Simulation summary

According to HSE06+D3(BJ), orthorhombic chromium cobalt telluride CrCoTe in Cmcm (at 4 GPa) has a bulk modulus B of 108 GPa. According to r2SCAN, tetragonal barium aluminum oxide Ba2Al2O5 in P4/mmm (at 20 GPa) has a bulk modulus B of 222 GPa. At the MACE-MPA-0+D3(BJ) (machine-learned potential) level, rhombohedral yttrium bromide YBr3 in R-3 shows a bulk modulus B of 12 GPa. According to MACE-MPA-0 (machine-learned potential), cubic Ca6NAsBi2 in Fm-3m has a bulk modulus B of 49 GPa. According to PET-MAD-S 1.6 (machine-learned potential), tetragonal BeZn4S3Se2 in I-4m2 has a bulk modulus B of 72 GPa. According to MACE-MPA-0 (machine-learned potential), orthorhombic RuNi3Cu4 intermetallic in Cmm2 has a bulk modulus B of 163 GPa. According to MACE-MPA-0 (machine-learned potential), tetragonal Pd5AuIn4 intermetallic in P4/mmm has a bulk modulus B of 111 GPa. At the r2SCAN level, cubic MnCu2Ga intermetallic in F-43m shows a bulk modulus B of 124 GPa. According to PET-OMat-S (machine-learned potential), hexagonal lithium niobium vanadium selenide Li2NbVSe4 in P-6m2 has a bulk modulus B of 63 GPa. According to CAM-B3LYP, tetragonal CsCdCl2Br in P4/mmm has a bulk modulus B of 32 GPa. According to MACE-MPA-0 (machine-learned potential), orthorhombic lanthanum platinum gallium silicide LaPtGaSi in Cmcm has a bulk modulus B of 93 GPa. According to MACE-MPA-0 (machine-learned potential), orthorhombic lead silicide PbSi5 in Fmm2 has a bulk modulus B of 54 GPa. According to r2SCAN, tetragonal CdLi2SiTe4 in I-42m has a bulk modulus B of 30 GPa. According to HSE06, trigonal Cu2TeSe6 in P-31m has a bulk modulus B of 76 GPa. According to optB88-vdW, rhombohedral GaBN2 in R3m has a bulk modulus B of 225 GPa. According to HSE06, GaIn3AlN5 in Imm2 has a bulk modulus B of 165 GPa. At the r2SCAN level, L12 ZrIr3 in Pm-3m shows a bulk modulus B of 291 GPa. According to PBEsol, Sr3N2 in R-3c has a bulk modulus B of 58 GPa. According to r2SCAN, rock salt InN has a bulk modulus B of 186 GPa. In experiments on it, the bulk modulus is 170 GPa. According to MACE-MPA-0 (machine-learned potential), rhombohedral Fe2Mn2Pd3 intermetallic in R3m (remark: not the ground state) has a bulk modulus B of 111 GPa. At the MACE-MPA-0 (machine-learned potential) level, trigonal Sr3Ga3Ge2NbO14 in P321 shows a bulk modulus B of 86 GPa. At the MACE-MPA-0 (machine-learned potential) level, BaAsO3 in Fm-3m shows a bulk modulus B of 142 GPa. At the PET-OMat-S (machine-learned potential) level, monoclinic La2Pd4Pt2In intermetallic in C2/m shows a bulk modulus B of 110 GPa. According to BEEF-vdW, cubic copper iron silicide CuFe2Si in Fm-3m has a bulk modulus B of 187 GPa.